At the r²SCAN level, Mg3B5C [Amm2] shows a theoretical VBM–CBM gap of 0.00 eV.

According to PBE0, In3PAs2 [No. 156] has a theoretical VBM–CBM gap of 1.05 eV. Experimentally, In3PAs2 (alloy, F-43m) has a band gap of 0.7 eV (0 K, transmission edge and photoluminescence).

According to r²SCAN+D3(BJ)-ATM, Sc2GeSiO7 [No. 8] has a theoretical VBM–CBM gap of 5.07 eV.

At the LDA (VWN) level, B19 WIr [Pmma] shows a theoretical VBM–CBM gap of 0.00 eV.